Computed values

Formula, Symmetry, System, Functional, Remark, Calculated smallest direct gap [eV], experiment
Ca₃WO₆ (tricalcium tungstate), Fm3̄m, pressurized to 3 GPa, mBJ, -, 4.007, -
C₄H₄FN₃O, P2₁/c, pressurized to 6 GPa, DD-r2SCANH, -, 5.768, -
CaZn₂O₃, Immm, pressurized to 5 GPa, B3LYP, -, 4.184, -
CuBiW2O8, P1, at 10 GPa, r²SCAN, -, 0.680, "CuBiW2O8 (P1) at ambient pressure: smallest direct gap = 1.95 eV (powder, optical absorption)"
AgCu₂PSe₄, P4̄2m, -, GGA-PBEsol, doubtful: the gap is so narrow that the bands may be crossed or inverted, 0.122, -
CsZnCdBO3Cl2, R3, at 0.5 GPa, PBEsol0, -, 6.069, -
BiS₂ (bismuth disulfide), C2/m, keeping the SbS₂ lattice, HSE06+D3, -, 1.447, -
anatase-type tin(IV) oxide, -, -, r²SCAN, -, 2.703, SnO2 (P42/mnm): band gap = 3.5 eV (n-type electrode)
InAlP2, P-4m2, -, PBE0@PBE, -, 3.041, "In0.5Al0.5P (zincblende random alloy, F-43m): smallest direct gap = 2.6 eV (film, low-temperature optical absorption)"
Ruddlesden-Popper Ba₄Zr₃S₁₀, I4/mmm, -, vdW-DF2, -, 0.955, -
H₅NCl₂, Imm2, -, DD-RSH-CAM, -, 9.166, -
C₅H₄N₂O₃S₂, P1̄, pressurized to 1.5 GPa, optB88-vdW, -, 2.198, -